ordered In$_{0.4}$Al$_{0.6}$N (R3m)
functional: DFT-r2SCAN
mass per unit volume: 5.090 g cm⁻³
average nearest-neighbor distance: 1.947 angstrom
lattice parameter a: 3.257 angstrom
c: 40.56 angstrom
mean Al-site bond distance (CN = 4): 1.946 angstrom

Ba1 Co1 Cu1 Lu1 O5 (P4mm)
functional: DFT-r2SCAN
mass per unit volume: 7.605 g cm⁻³
average nearest-neighbor distance: 2.046 angstrom
lattice parameter a: 3.853 angstrom
c: 7.570 angstrom
mean Co-site bond distance (CN = 5): 1.952 angstrom

Al1 Cr1 Hf4 N2 (P$\bar{6}$m2)
functional: DFT-PBEsol
remark: doubtful
mass per unit volume: 11.46 g cm⁻³
average nearest-neighbor distance: 2.381 angstrom
lattice parameter a: 3.128 angstrom
c: 14.04 angstrom
mean Hf-site bond distance (CN = 3): 2.231 angstrom

Hf1 Se2 Sn1 Te2 (P3m1)
functional: r2SCAN+D3(BJ)
mass per unit volume: 6.853 g cm⁻³
average nearest-neighbor distance: 2.788 angstrom
lattice parameter a: 3.908 angstrom
c: 26.03 angstrom
mean Sn-site bond distance (CN = 6): 2.819 angstrom

S1 Se3 Ta1 W1 (C2/m)
functional: r2SCAN+D3(BJ)
mass per unit volume: 8.478 g cm⁻³
average nearest-neighbor distance: 2.490 angstrom
lattice parameter a: 26.18 angstrom
lattice constant b: 3.348 angstrom
c: 5.801 angstrom
β angle of the conventional unit cell: 102.4 degrees

Ga1 Mn1 Ni2 (P4/mmm)
functional: DFT-PBEsol
mass per unit volume: 8.566 g cm⁻³
average nearest-neighbor distance: 2.517 angstrom
lattice parameter a: 3.721 angstrom
c: 3.390 angstrom
mean Mn-site bond distance (CN = 12): 2.555 angstrom
measured: Ga1 Mn1 Ni2 (L21, Fm-3m): density = 8.13 g/cm³ (powder, X-ray density from cell 5.825 A, X-ray diffraction)

Sb2 V1 Zr6 (P$\bar{6}$2m)
functional: DFT-r2SCAN
mass per unit volume: 7.107 g cm⁻³
average nearest-neighbor distance: 2.859 angstrom
lattice parameter a: 7.765 angstrom
c: 3.767 angstrom
mean V-site bond distance (CN = 6): 2.660 angstrom

Al4 Ga1 In1 P2 Sb4 (Cm)
functional: DFT-HSE06
mass per unit volume: 4.320 g cm⁻³
average nearest-neighbor distance: 2.520 angstrom
lattice parameter a: 22.05 angstrom
lattice constant b: 4.227 angstrom
c: 7.360 angstrom
β angle of the conventional unit cell: 109.5 degrees

Cu2ZnO3 (P-3m1)
functional: DFT-r2SCAN
mass per unit volume: 7.056 g cm⁻³
average nearest-neighbor distance: 2.108 angstrom
lattice parameter a: 2.992 angstrom
c: 7.301 angstrom
mean Cu-site bond distance (CN = 6): 2.111 angstrom

Ca1 Rb2 Sn1 Te4 (I$\bar{4}$2m)
functional: DFT-PBEsol
mass per unit volume: 4.769 g cm⁻³
average nearest-neighbor distance: 3.033 angstrom
lattice parameter a: 8.729 angstrom
c: 7.677 angstrom
mean Ca-site bond distance (CN = 4): 3.085 angstrom

Hf2FeCoNi2GaAl (Pmm2)
functional: DFT-r2SCAN
mass per unit volume: 10.37 g cm⁻³
average nearest-neighbor distance: 2.603 angstrom
lattice parameter a: 4.263 angstrom
lattice constant b: 4.268 angstrom
c: 6.038 angstrom
mean Hf-site bond distance (CN = 8): 2.613 angstrom

Ag1 F1 Ge1 Se1 (P4/nmm)
functional: DFT-r2SCAN
mass per unit volume: 6.577 g cm⁻³
average nearest-neighbor distance: 2.576 angstrom
lattice parameter a: 3.891 angstrom
c: 9.289 angstrom
mean Ge-site bond distance (CN = 4): 2.381 angstrom

Ge2 La1 Ni2 (I4/mmm)
functional: DFT-PBEsol
mass per unit volume: 7.895 g cm⁻³
average nearest-neighbor distance: 2.533 angstrom
lattice parameter a: 4.141 angstrom
c: 9.849 angstrom
mean La-site bond distance (CN = 16): 3.216 angstrom
measured: a = 4.186, c = 9.904 Å (ThCr2Si2-type body-centred tetragonal, 300 K, powder XRD)

Cs1 Hg2 Sb2 Tl1 (P$\bar{3}$m1)
functional: DFT-PBEsol
mass per unit volume: 7.901 g cm⁻³
average nearest-neighbor distance: 3.113 angstrom
lattice parameter a: 4.850 angstrom
c: 10.13 angstrom
mean Hg-site bond distance (CN = 3): 2.807 angstrom

B1 Ir6 Y2 (Fm$\bar{3}$m), -2% biaxial strain parallel to (001)
functional: DFT-r2SCAN
mass per unit volume: 16.52 g cm⁻³
average nearest-neighbor distance: 2.268 angstrom
min. B–1NN distance: 2.087 angstrom
longest B bond length in the first coordination shell: 2.143 angstrom
ε$_{⊥}$ (normal to the (001) plane): 1.750 %

Ag1 Cd2 Ga1 Te4 (Pm)
functional: DFT-r2SCAN
mass per unit volume: 5.683 g cm⁻³
average nearest-neighbor distance: 2.696 angstrom
lattice parameter a: 7.459 angstrom
lattice constant b: 4.515 angstrom
c: 7.921 angstrom
β angle of the conventional unit cell: 90.36 degrees

As1 Ga5 In1 Sb5 (P3m1)
functional: DFT-r2SCAN
mass per unit volume: 5.510 g cm⁻³
average nearest-neighbor distance: 2.621 angstrom
lattice parameter a: 4.337 angstrom
c: 21.22 angstrom
mean Ga-site bond distance (CN = 4): 2.646 angstrom

Al2 Co4 Cu1 Rh1 (Cmmm)
functional: DFT-PBEsol
mass per unit volume: 8.287 g cm⁻³
average nearest-neighbor distance: 2.515 angstrom
lattice parameter a: 5.100 angstrom
lattice constant b: 7.081 angstrom
c: 5.062 angstrom
mean Rh-site bond distance (CN = 12): 2.532 angstrom

Bi1 In1 Sb2 Te6 (C2), ordered C2 structure with 58% unlike-atom pairs
functional: DFT-PBEsol
mass per unit volume: 7.120 g cm⁻³
average nearest-neighbor distance: 3.078 angstrom
lattice parameter a: 7.836 angstrom
lattice constant b: 22.54 angstrom
c: 7.483 angstrom
β angle of the conventional unit cell: 109.8 degrees

Hg1 Se1 Sn1 Te1 (P4/mmm)
functional: r2SCAN+rVV10
mass per unit volume: 8.024 g cm⁻³
average nearest-neighbor distance: 2.957 angstrom
lattice parameter a: 4.181 angstrom
c: 6.224 angstrom
minimum nearest-neighbour distance for Hg: 2.957 angstrom

Co1 Cu2 Se4 Ti1 (I$\bar{4}$2m)
functional: DFT-r2SCAN
mass per unit volume: 5.278 g cm⁻³
average nearest-neighbor distance: 2.409 angstrom
lattice parameter a: 5.614 angstrom
c: 10.98 angstrom
mean Ti-site bond distance (CN = 4): 2.428 angstrom

ordered CdSe$_{0.5}$Te$_{0.5}$ (P4/nmm)
functional: r2SCAN+rVV10
mass per unit volume: 7.045 g cm⁻³
average nearest-neighbor distance: 2.823 angstrom
lattice parameter a: 4.153 angstrom
c: 11.79 angstrom
mean Cd-site bond distance (CN = 3): 2.890 angstrom

In1 Sc1 Se1 Te2 (R$\bar{3}$m)
functional: r2SCAN+D3(BJ)
mass per unit volume: 5.758 g cm⁻³
average nearest-neighbor distance: 2.851 angstrom
lattice parameter a: 4.063 angstrom
c: 59.79 angstrom
mean In-site bond distance (CN = 6): 2.899 angstrom

Ba1 Cs1 P1 (P4/nmm)
functional: DFT-HSE06
mass per unit volume: 3.862 g cm⁻³
average nearest-neighbor distance: 3.293 angstrom
lattice parameter a: 5.633 angstrom
c: 8.160 angstrom
mean Ba-site bond distance (CN = 4): 3.210 angstrom

As2 B3 Ga1 N2 (Pmm2)
functional: HSE06+D3
mass per unit volume: 3.912 g cm⁻³
average nearest-neighbor distance: 1.736 angstrom
lattice parameter a: 3.131 angstrom
lattice constant b: 6.968 angstrom
c: 5.447 angstrom
mean Ga-site bond distance (CN = 3): 1.969 angstrom

Al1 Co4 Mn3 (Cmmm), ordered Cmmm structure with 33% unlike-atom pairs
functional: DFT-r2SCAN
mass per unit volume: 7.768 g cm⁻³
average nearest-neighbor distance: 2.452 angstrom

S1 Sc2 Se1 Te1 (Pm)
functional: r2SCAN+D3(BJ)
mass per unit volume: 4.392 g cm⁻³
average nearest-neighbor distance: 2.639 angstrom
lattice parameter a: 6.693 angstrom
lattice constant b: 3.873 angstrom
c: 9.762 angstrom
β angle of the conventional unit cell: 100.9 degrees

O6 Ru2 Sb1 Sc1 (C2/m)
functional: DFT-r2SCAN
mass per unit volume: 6.676 g cm⁻³
average nearest-neighbor distance: 2.051 angstrom
lattice parameter a: 4.956 angstrom
lattice constant b: 6.189 angstrom
c: 7.616 angstrom
β angle of the conventional unit cell: 98.09 degrees

Au2 Bi1 Cu10 In3 (Pmmm)
functional: DFT-r2SCAN
mass per unit volume: 10.81 g cm⁻³
average nearest-neighbor distance: 2.708 angstrom
lattice parameter a: 5.671 angstrom
lattice constant b: 5.781 angstrom
c: 7.415 angstrom
mean Cu-site bond distance (CN = 12): 2.785 angstrom

ordered Zr$_{2}$In$_{0.5}$Ga$_{0.5}$C (R$\bar{3}$m)
functional: DFT-r2SCAN
mass per unit volume: 6.762 g cm⁻³
average nearest-neighbor distance: 2.492 angstrom
lattice parameter a: 3.346 angstrom
c: 43.58 angstrom
mean Zr-site bond distance (CN = 3): 2.304 angstrom

tungsten triselenide (P4/mbm)
functional: DFT-PBEsol
mass per unit volume: 4.948 g cm⁻³
average nearest-neighbor distance: 2.297 angstrom
lattice parameter a: 11.97 angstrom
c: 3.943 angstrom
mean distance between the Se site and its first-shell neighbors: 2.842 angstrom

VCo4Ga3 (Cmmm), Cmmm order with 33% unlike pairs
functional: DFT-r2SCAN
mass per unit volume: 8.782 g cm⁻³
average nearest-neighbor distance: 2.448 angstrom